1. rock-salt MgS in Fm$\bar{3}$m, -3% [110] uniaxial strain: r²SCAN volume 17 Å³/atom [measured: unstrained MgS (Fm-3m): volume = 17.61 Å³/atom (diffraction)]
2. ZnBeSeTe in P3m1, biaxially strained by +0.75% in the (0001) plane: PBEsol volume 22 Å³/atom
3. NbTaW2 in P4/mmm: PET-OMat-S (machine-learned potential) volume 17 Å³/atom
4. ScInAlN3 in P3m1, +1% uniaxial strain along [0001]: PBEsol volume 11 Å³/atom